DFT-HSE06 gives CdHg3Se3Te (#38) a volume of 31 Å^3/atom.
MACE-MPA-0 (machine-learned potential) gives TaNb2W4Cr (#166) a K0 of 283 GPa.
MS1 predicts that TiVIr6 (#187) (pressure: 20 GPa) has an electronic DOS in a window of about ±0.2 eV centered on the Fermi energy of 0.542 states/eV per atom.
DFT-PBEsol predicts that Nd2S2Te (#139) has an enthalpy of formation of -1.6 eV atom⁻¹.
DFT (LDA) gives 2H-tantalum disulfide (ε_biax = +0.5% in the (0001) plane) an electronic DOS in a window of about ±0.2 eV centered on the Fermi energy of 0.786 states/eV per atom, a strain energy Es of 0.727 meV/atom and a mean in-plane stress (negative in compression) of 1.390 GPa.
DFT-PBEsol gives Hf6WSi (#200) a volume of 19 Å^3/atom.
MACE-MPA-0 (machine-learned potential) predicts that Be3Zn4S5Se2 (#160) has a Voigt–Reuss–Hill shear modulus of 37.79 GPa, a Young's modulus (Voigt–Reuss–Hill average) of 97.68 GPa, a C11 of 132.7 GPa, a C12 of 58.42 GPa, a C13 of 42.28 GPa and a C33 of 155.1 GPa.
DFT-HSE06 predicts that BaYFe2O5 (P4/mmm) (remark: not the ground state) has an enthalpy of formation of -2.5 eV atom⁻¹.
DFT-HSE06 gives Nb2WVSe8 (Cmmm) a net magnetic moment μ of 0.1 Bohr magnetons per atom.
OFR2 predicts that K2NiF4-type distrontium ruthenate has an electronic DOS in a window of about ±0.2 eV centered on the Fermi energy of 0.490 states/eV per atom.
PBEsol+DMFT predicts that LiMnZrS4 (#74) has a theoretical bandgap energy of 0.0 eV.
DFT-r2SCAN predicts that Hf2CoAl3 (P63/mmc) has a transverse elastic wave velocity in the polycrystal of 3.526 km s⁻¹ and a ΘD (elastic) of 458.5 K.
DFT-HSE06 predicts that Nb2WSi3C6 (#156) (remark: doubtful: it includes the strain energy of another functional's geometry) has an enthalpy of formation of 0.0 eV atom⁻¹.
DFT-PBEsol predicts that RbRh3O6 (#12) (lattice fixed to that of RbCo3O6) has a largest atomic spin magnetic moment of 0.419 Bohr magnetons.
DFT-PBEsol gives Pb2CGe (R3m) (-1.5% uniaxial strain along [0001]) an electronic DOS in a window of about ±0.2 eV centered on the Fermi energy of 0.247 states/eV per atom, a ⟨vF⟩ of 5.537 10⁵ m/s, a strain energy Es of 1.235 meV/atom and an applied uniaxial stress (σ > 0 for tension) of -1.199 GPa.
MACE-MPA-0 (machine-learned potential) predicts that ScCrO4 (#63) has a ΘD (elastic) of 475.2 K.
DFT-r2SCAN predicts that BaZrAs2 (#194) (ε_biax = +0.5% in the (10-10) plane) has a theoretical bandgap energy of 0.0 eV.
DFT-r2SCAN gives Ca2C (#225) a K0 of 57 GPa.
DFT-HSE06 predicts that Ti7Te (#225) (pressure: 6 GPa) has a theoretical bandgap energy of 0.0 eV.
DFT-HSE06 gives La2MnPt3As4 (#115) (spins antiparallel between neighbouring (110) planes) a net magnetic moment μ of 0.0 Bohr magnetons per atom.
PET-OMat-S (machine-learned potential) gives TiCr2Ga5 (I4/mmm) (remark: not the ground state) a K0 of 69 GPa.
DD-RSH-CAM predicts that C18H16N4O2 (#2) has a theoretical bandgap energy of 3.7 eV.
vdW-DF2 predicts that CsNpAgS3 (Cmcm) (+3.6% biaxial strain in the (001) plane) has a theoretical bandgap energy of 0.0 eV.
DFT-PBEsol predicts that In4P2BiSb (#6) (Pm ordering, 83% unlike pairs) has a volume of 30 Å^3/atom.
DFT-r2SCAN predicts that Cs2RbFeF6 (#87) (spins antiparallel between neighbouring (001) planes) (remark: doubtful: it includes the strain energy of another functional's geometry) has a total energy with respect to the ferromagnetically initialised solution of 1.26 meV per Fe atom.
MVS gives SnSiSSe3 (#11) (remark: doubtful) a hole effective mass (harmonic mean over directions) of 0.492 mₑ.
Measurements on GaTaO4 (P2/c) find a band gap of 4.61 eV (powder, diffuse reflectance). RS-DDH+SOC predicts that gallium tantalate (#71) has a theoretical bandgap energy of 4.2 eV.
DFT-HSE06 gives Mg4MnSe4Te (#82) a theoretical bandgap energy of 3.0 eV.
DFT-HSE06 predicts that MgCd4S3Se2 (#12) has a theoretical bandgap energy of 0.9 eV.
PET-MAD-S 1.6 (machine-learned potential) gives Ti2PSn (#194) an enthalpy of formation of -0.9 eV atom⁻¹.
DFT-PBEsol predicts that LaNiGa3 (#107) (+0.75% axial strain in the [001] direction) has an electronic DOS in a window of about ±0.2 eV centered on the Fermi energy of 0.501 states/eV per atom, a strain energy Es of 0.281 meV/atom and an applied uniaxial stress (σ > 0 for tension) of 0.704 GPa.
DFT (LDA) predicts that Fe3Pt2PdNi6 (#25) has a theoretical bandgap energy of 0.0 eV.